Computed values

Hf3ZrSe8 (P-42m); DFT-PBEsol; conduction-band effective mass 0.31 m₀
InS (Pnnm), +1.2% biaxial strain in the (100) plane; DFT-PBE; min. optical phonon freq. at Γ (imag. as negative) 42.05 1/cm
Sn2Ti2SSe7 (P3m1), ε_[11-20] = +0.8%, uniaxial; rev-vdW-DF2; cell volume per atom 24 Å3/atom
Hf4SnGeSi2O16 (P-4m2), +1.5% biaxial strain in the (001) plane, other dimensions held; DFT-PBE; energy relative to the unstrained structure 6.370 meV atom⁻¹; mean in-plane stress (negative in compression) 5.929 GPa
ordered Mg0.4Hg0.6Te (Imm2); DFT-PBEsol; lattice constant a 4.611 angstrom; cell length b 22.97 angstrom; unit cell dimension c 6.437 angstrom; density ρ 6.276 g/cc; average nearest-neighbor distance 2.797 angstrom
NiAs-type AuSn; MS2; calculated band gap E_g 0.0 eV; vs measured: band gap = 0 eV (B8_1, a metal, no gap)
Ta2NbC2Si (I4mm); DFT-PBEsol; formation enthalpy -0.4 eV per atom
HfZr2N3 (P-3m1), ε_[11-20] = +1.2%, uniaxial; DFT-PBEsol; cell volume per atom 12 Å3/atom
CsCl-type cesium bromide, at 3 GPa; PBEsol+D3; conduction-band effective mass 0.46 m₀
HfNiSi2 (Pmn21), +0.75% uniaxial strain along [100]; DFT-PBE; lattice constant a 3.895 angstrom; cell length b 5.669 angstrom; unit cell dimension c 5.164 angstrom; density ρ 8.544 g/cc; average nearest-neighbor distance 2.467 angstrom; shortest Ni nearest-neighbour distance 2.380 angstrom
CdZn3Se3Te (Cm), ε_[010] = -1.2%, uniaxial; DFT-PBEsol; calculated minimum vertical band gap 0.238 eV
Ir2RhAl3 (P4/mmm); PET-OMat-S (machine-learned potential) (remark: without LO-TO splitting); highest optical phonon frequency at Γ 398 1/cm
In2GaAs3 (Imm2), (001) biaxial strain, ε_∥ = +2%, ε_⊥ = 0; DFT-PBE; min. optical phonon freq. at Γ (imag. as negative) 54.76 1/cm
titanium dioxide(B), +1.6% (001) biaxial strain; DFT-PBEsol; longest Ti bond length in the first coordination shell 2.136 angstrom; perpendicular strain ε_⊥ along the (001) normal -1.155 %
CoWP (Pnma), +3% uniaxial strain along [010], other dimensions held; PET-OMat-S (machine-learned potential); energy relative to the unstrained structure 11.23 meV atom⁻¹; applied uniaxial stress (σ > 0 for tension) 9.612 GPa
NbW2S6, 2D form, uniaxially strained by -1.2% along a shortest lattice vector; DFT-PBEsol; density of states within about 0.2 eV of the Fermi energy 0.381 states/eV per atom
Zn4PTe2Br (Pmm2); PBE0@PBE; calculated minimum vertical band gap 2.363 eV
ordered In0.5Sc0.5N (P3m1), fixed YScN2 cell; vdW-DF2; conduction-band effective mass 0.47 m₀
PbAs2S4 (Pnma), at 8 GPa; DFT-PBE; conduction-band effective mass 0.27 m₀
AuSbTe2 (P3m1); DFT-PBEsol; formation enthalpy 0.1 eV per atom
AuInS2 (P3m1); DFT-PBE; density of states within about 0.2 eV of the Fermi energy 0.176 states/eV per atom; mean magnitude of the group velocity on the Fermi surface 3.665 10⁵ m/s
ordered AlP0.5Sb0.5 (R3m), at 2 GPa; hybrid DFT (HSE06); calculated band gap E_g 1.1 eV
half-Heusler NbRuSb (F-43m); PET-OMat-S+D3(BJ) (machine-learned potential); shear modulus (VRH average) 66.83 GPa; Young's modulus (Voigt–Reuss–Hill average) 179.3 GPa; C11 280.4 GPa; C12 142.5 GPa; C44 65.45 GPa; Poisson's ratio from the Hill-averaged bulk and shear moduli 0.341
beta-lead fluoride, -3% (111) biaxial strain; DFT (LDA); cell volume per atom 16 Å3/atom; vs measured: unstrained PbF2 (Fm-3m): volume = 17.38 Å³/atom (diffraction)
Y2GeSiO7 (Cm), (010) biaxial strain, ε_∥ = +1%, ε_⊥ = 0; SevenNet-l3i5 (machine-learned potential); energy relative to the unstrained structure 2.632 meV atom⁻¹; mean in-plane stress (negative in compression) 2.969 GPa
NbMnCoTl (F-43m); DFT-PBEsol (remark: not the ground state); magnetic moment 0.6 μB/atom
MgZnO2 (P3m1); DFT-PBEsol; directionally averaged hole effective mass (harmonic mean) 0.854 m₀
CdZnTe2 (P-4m2), on the lattice of HgZnTe2; DFT-PBEsol; C33 61.02 GPa; C44 25.11 GPa; Poisson's ratio from the Hill-averaged bulk and shear moduli 0.316; polycrystalline longitudinal sound velocity 3.451 km/s; shear sound speed (polycrystalline) 1.788 km/s; Debye temperature (elastic) 189.8 K
Cd3SnS4 (Cmmm); PET-OMat-S (machine-learned potential); shear modulus (VRH average) 28.61 GPa; Young's modulus (Voigt–Reuss–Hill average) 74.61 GPa; Poisson's ratio from the Hill-averaged bulk and shear moduli 0.304; polycrystalline longitudinal sound velocity 4.277 km/s; shear sound speed (polycrystalline) 2.270 km/s; Debye temperature (elastic) 270.2 K
NiAs-type MnSe (P63/mmc), +0.5% uniaxial strain along [1-100]; DFT-PBEsol; largest local spin magnetic moment μ_spin 3.921 Bohr magnetons
SnGeSSe (Pm), -1.5% (001) biaxial strain; DFT (LDA); calculated minimum vertical band gap 0.798 eV
HfTiSiGeO8 (I-4m2); SevenNet-0 (machine-learned potential); cell volume per atom 11 Å3/atom